DFT results

Q: What does PET-OMat-S (machine-learned potential) give for MgHg3S4 (space group Pm) (remark: without LO-TO splitting)?
A: The top optical phonon is 318 cm-1.

Q: What does PET-OMat-S (machine-learned potential) give for orthorhombic ordered Cd0.5Zn0.5O (space group Pmc21) (remark: without LO-TO splitting)?
A: The top optical phonon is 499 cm-1.

Q: What does DFT (PBEsol) give for CuSe (space group P63mc) (remark: without LO-TO splitting)?
A: The top optical phonon is 234 cm-1.
Measurements on CuSe (hexagonal CuSe, P63/mmc) find a highest zone-centre phonon of 262 cm⁻¹ (powder, micro-Raman spectroscopy).

Task: estimate the DFT (PBE) result for a two-dimensional structure of MoSeTe (remark: without LO-TO splitting).
Answer: top optical phonon 315 cm-1